Simulation summary

Calculations on Li3SbSSe3 (space group R3m) with HSE06 (remark: doubtful) yield a hole conductivity effective mass (directional harmonic mean) of 1.740 m_e.
Calculations on C17H22B10 (space group P-1) (at 4 GPa) with r2SCAN+D3(BJ) yield a cell length a of 6.346 Å, a unit-cell parameter b of 11.20 Å, a unit-cell parameter c of 11.65 Å, a mass density of 1.496 g/cm3, a nearest-neighbor distance averaged over all atoms of 1.159 Å and a distance from hydrogen to the closest atom in its first coordination shell of 1.073 Å. In the lab, C17H22B10 (P-1) shows a = 6.971, b = 11.76, c = 12.98 Å (single crystal, 293 K, single-crystal X-ray diffraction, on the paper's own axes).
With PBEsol, we obtain for Fe3GaZn2 (space group P4/mmm) a lowest zone-center optical phonon frequency (negative if imaginary) of 137.6 cm-1.
With PBEsol, we obtain for AgCsC₂ (space group P4₂/mmc) a formation enthalpy of 0.42 eV per atom.
Calculations on Al₂In₄Sb₃As₃ (space group P4̄m2) with r2SCAN yield a mass density of 5.131 g/cm3, a nearest-neighbor distance averaged over all atoms of 2.644 Å, a cell length a of 4.378 Å, a unit-cell parameter c of 18.63 Å and an average of the 4 shortest interatomic distances from the Al site of 2.607 Å.
With HSE06, we obtain for MgNbRh2 (space group Fm-3m) a calculated band gap of 0.00 eV.
With r2SCAN, we obtain for PtAg₉ (space group Pmmm) (remark: doubtful: the k-mesh, or the interpolation on it, may be too coarse) a N(E) within ~0.2 eV of EF of 0.294 states/eV per atom.
With TASK, we obtain for YbFCl (space group P4/nmm) (at 6 GPa) (remark: 4f levels left out) a hole conductivity effective mass (directional harmonic mean) of 1.346 m_e and a median optical transition energy of 13.12 eV.
Calculations on Al₃AgCuCo (space group I4/mmm) with r2SCAN yield a N(E) within ~0.4 eV of EF of 0.371 states/eV per atom.
Calculations on PdPt₂Ni₂Ru (space group P4/mmm) with r2SCAN (remark: doubtful) yield a volume of 13.5 Å³ per atom.
With r2SCAN, we obtain for InCuAu₄ (space group F4̄3m) a N(E) within ~0.2 eV of EF of 0.351 states/eV per atom.
Calculations on InMnRh₂ (space group P4/mmm) (parallel (FM) spin order) with optPBE-vdW yield a volume of 15.6 Å³ per atom.
With MS-PBEl, we obtain for Zn₂Pt₅Nb (space group I4/mmm) (remark: doubtful: it includes the strain energy of another functional's geometry) a formation enthalpy of -0.64 eV per atom.
With r2SCAN+D3(BJ), we obtain for Sn₅MgO₆ (space group P4mm) (+2% biaxial strain parallel to (001), zero out-of-plane strain) an electron effective mass m* of 0.39 m_e.
With r2SCAN, we obtain for La2CuAu3Sn4 (space group P-4m2) (-1.6% biaxial strain in the (110) plane) a strain perpendicular to the (110) plane of 1.766 %.
Calculations on CdRh₂Nd (space group Pmma) with MACE-MPA-0 (machine-learned potential) yield a volume of 21.3 Å³ per atom.
With PBEsol, we obtain for CsKMgPb (space group P21/m) a volume of 42.7 Å³ per atom.
Calculations on V₂Ti₃N₄ (space group C2/m) (at a pressure of 16 GPa) with PET-MAD-S 1.6 (machine-learned potential) yield a volume of 9.3 Å³ per atom.
With PBEsol, we obtain for Ni₂Co₂RuSi₁₀ (space group R3m) (at a pressure of 6 GPa) a volume of 12.7 Å³ per atom.
With r2SCAN, we obtain for In2B2P3Sb (space group R3m) a formation enthalpy of 0.05 eV per atom.
Calculations on CuAg₆ (space group C2/m) with PET-MAD-S 1.6 (machine-learned potential) (remark: without LO-TO splitting) yield a highest optical phonon frequency at Γ of 159 cm-1.
Calculations on NiPdFe (space group C2/m) with PBEsol (remark: without LO-TO splitting) yield a highest optical phonon frequency at Γ of 264 cm-1.
Calculations on AlFeLa₂S₆ (space group Fm3̄m) with PBEsol yield a formation enthalpy of -1.27 eV per atom.
Calculations on an atomically thin sheet of magnesium dichloride (MgCl₂) with WC yield a lowest zone-center optical phonon frequency (negative if imaginary) of 156.3 cm-1.
With r2SCAN, we obtain for SnTaTi₂ (space group P4₂/mmc) a N(E) within ~0.4 eV of EF of 1.326 states/eV per atom.
Calculations on Tl2SiS3 (space group C2/m) with PBEsol yield a calculated band gap of 1.70 eV. Measurements on Tl2SiS3 (P-1) find a band gap of 2.6 eV.
With PET-OMat-S (machine-learned potential), we obtain for WCoNi2Al4 (space group P4/mmm) (remark: doubtful: it relaxed to a cell whose proportions differ from the given one's by over 8%) an elastic modulus C44 of 112.7 GPa, a νH of 0.344, a vL (polycrystal) of 5.638 km s⁻¹, a transverse wave speed cT in a polycrystalline solid of 2.747 km s⁻¹ and a θD from elastic constants of 391.7 K.
With MACE-MPA-0 (machine-learned potential), we obtain for Zn₃MgSe₃Te (space group R3m) an elastic modulus C44 of 16.96 GPa, a νH of 0.321, a vL (polycrystal) of 4.061 km s⁻¹, a transverse wave speed cT in a polycrystalline solid of 2.088 km s⁻¹ and a θD from elastic constants of 234.6 K.
Calculations on Zr₅TiC₆ (space group C2/m) with PET-MAD-S 1.6 (machine-learned potential) yield a formation enthalpy of -1.02 eV per atom.
With PET-OMat-S (machine-learned potential), we obtain for Ni₂Mn (space group C2/m) (remark: without LO-TO splitting) a highest optical phonon frequency at Γ of 304 cm-1.
Calculations on In₂SiSTe₂ (space group P3m1) with HSE06 yield a volume of 26.9 Å³ per atom.
Calculations on Ga4Al3PAs6 (space group R3m) with HSE06 yield a calculated Eg (direct) of 1.876 eV.